First-principles data

r2SCAN predicts that Li4AmAs2 (R-3m) has a states at the Fermi level of 0.17 per eV per atom.

r2SCAN+rVV10 gives K4SnGeSe6 (P1) a mean Bader charge (K) of 0.82 e, a mean Bader charge (Sn) of 1.25 e, a mean Bader charge (Ge) of 1.03 e and a mean Bader charge (Se) of -0.93 e.

r2SCAN+rVV10 predicts that Ti2Se2S (R-3m) has an elastic constant (C11) of 155 GPa, an elastic constant (C12) of 35.4 GPa, an elastic constant (C13) of 19.8 GPa, an elastic constant (C33) of 58.5 GPa, an elastic constant (C44) of 17.2 GPa and an elastic constant (C14) of -6.4 GPa.

r2SCAN predicts that Y8Ru3Pt2 (Cmmm) has a nearest neighbours (Y–Ru) of 2.91 Å and a nearest neighbours (Y–Pt) of 2.98 Å.

r2SCAN gives Sc5ON4 (Immm) an electrons per atom (filled shells, Sc 3d) of 1.5, a band centre from the Fermi level (filled shells, Sc 3d) of -4.13 eV, an electrons per atom (filled shells, O 2p) of 5.0, a band centre from the Fermi level (filled shells, O 2p) of -6.43 eV, an electrons per atom (filled shells, N 2p) of 4.3 and a band centre from the Fermi level (filled shells, N 2p) of -4.11 eV.

r2SCAN+U gives Mn5(SO4)(OH)8 (P-1) a mean Bader charge (Mn) of 1.56 e, a mean Bader charge (H) of 0.58 e, a mean Bader charge (S) of 4.03 e and a mean Bader charge (O) of -1.37 e.

r2SCAN gives Sc6Mn2In (Immm) an electrons per atom (filled shells, Sc 3d) of 1.8, a band centre from the Fermi level (filled shells, Sc 3d) of -1.15 eV, an electrons per atom (filled shells, Mn 3d) of 5.7, a band centre from the Fermi level (filled shells, Mn 3d) of -2.61 eV, an electrons per atom (filled shells, In 5s) of 1.3 and a band centre from the Fermi level (filled shells, In 5s) of -5.83 eV.

r2SCAN predicts that LaAsO4 (I41/a) has a shear modulus of 51.8 GPa, a Young's modulus of 138 GPa, a Poisson ratio of 0.33, a density of 5.77 g/cm³, a hydrostatic bulk modulus of 137 GPa and a universal anisotropy index of 0.68.

r2SCAN predicts that LaRh3Si2 (Imma) has an elastic constant (C44) of 110 GPa, an elastic constant (C55) of 80.9 GPa and an elastic constant (C66) of 70.8 GPa.

r2SCAN+rVV10 predicts that Si2C2H3Cl5 (P-1) has a mean Bader basin volume (Si) of 4.5 Å³, a mean Bader basin volume (C) of 12.5 Å³, a mean Bader basin volume (H) of 6.5 Å³ and a mean Bader basin volume (Cl) of 33.0 Å³.

GW (G0W0@r2SCAN) predicts that ScNbIr2Sb2 (Pmn21) has a theoretical least direct gap of 1.21 eV, a quasiparticle weight at valence top of 0.76, a quasiparticle weight at conduction bottom of 0.75, a theoretical band gap with spin-orbit coupling of 0.64 eV and a theoretical least direct gap with spin-orbit coupling of 1.13 eV.

r2SCAN gives YCoBC (P4/nmm) a field gradient Vzz (B) of -1.63 ×10²¹ V/m², a field gradient's asymmetry (B) of 0.00, a quadrupole coupling size (B) of 1.60 MHz, a highest NQR line (B) of 0.801 MHz, a field gradient Vzz (C) of -1.78 ×10²¹ V/m² and a field gradient's asymmetry (C) of 0.00.

r2SCAN+rVV10 shifted to the HSE06 gap predicts that Tl3YBi2S6 (C2/m) has a refractive index at 589 nm (along b) of 3.78, a refractive index at 589 nm (at 54° from c) of 3.78 and a refractive index at 589 nm (at 36° from a) of 3.81.

r2SCAN+rVV10 shifted to the HSE06 gap gives FrK5Cl6 (C2/m) an onset of direct absorption at 1 per μm of 6.31 eV, a theoretical onset above band gap of 0.07 eV, an onset of direct absorption at 10 per μm of 7.07 eV, a direct absorption at 589 nm of 0.00 per μm and an efficiency of an ideal solar cell 0.5 μm thick by direct absorption of 0.0 %.

r2SCAN predicts that magnesium carbonate (MgCO3) (Pnma) has a field gradient Vzz (Mg) of -0.68 ×10²¹ V/m², a field gradient's asymmetry (Mg) of 0.85, a quadrupole coupling size (Mg) of 3.26 MHz, a highest NQR line (Mg) of 0.884 MHz, a field gradient Vzz (C) of 3.44 ×10²¹ V/m² and a field gradient's asymmetry (C) of 0.03.

r2SCAN+rVV10 predicts that CsInBrCl (R3m) has a distance to the next valence band of 1.50 eV.

r2SCAN predicts that Co2FeGe (P4/mmm) has an electrons per atom (filled shells, Ge 4p) of 3.1 and a band centre from the Fermi level (filled shells, Ge 4p) of -5.08 eV.

r2SCAN+U gives Fe2PdO5 (C2/c) an energy above hull of 4 meV/atom and a density of 5.84 g/cm³.

In the lab, NbN (hexagonal epsilon, P63/mmc) shows a shear modulus of 201 GPa (ceramic, 300 K, ultrasonic measurements). In the lab, NbN (hexagonal epsilon-NbN, P63/mmc) shows a Poisson's ratio of 0.272 (ceramic, 300 K, ultrasonic interferometry) and a bulk modulus of 373.3 GPa (ceramic, 300 K, ultrasonic interferometry). In the lab, NbN (phase not stated) shows a density of 8.41 g/cm³ (X-ray). In the lab, NbN (ε, hexagonal, P63/mmc) shows a Young's modulus of 480 GPa. r2SCAN gives NbN (P-62m) a shear modulus of 177 GPa, a Young's modulus of 444 GPa, a Poisson ratio of 0.25, a density of 7.75 g/cm³, a hydrostatic bulk modulus of 300 GPa and a universal anisotropy index of 0.12.

r2SCAN+U shifted to the HSE06 gap gives CaPbCoF6 (P-31c) a refractive index at 589 nm (across c) of 1.60 and a refractive index at 589 nm (along c) of 1.58.

r2SCAN gives CrZrSe3 (R-3) a net moment of 0.80 μB/atom.

r2SCAN gives YSc2MgGa4 (R-3m) an interband ε2 (3 eV) of 15 and an interband ε2 (5 eV) of 8.2.

r2SCAN predicts that CrRh8 (I4/mmm) has a width of hyperbolic range of 0.00 eV and a mean interband ε2 from 800 to 2500 nm of 76.

r2SCAN predicts that ZrTiCo (P4/nmm) has a unscreened plasma energy of free electrons of 4.21 eV, a least unscreened plasma energy over polarisations of 3.64 eV, a lowest plasmon of 15.68 eV, a sunlight absorbed by an opaque piece of 46 %, a daylight through a 10 nm film of 20 % and a width of hyperbolic range of 0.00 eV.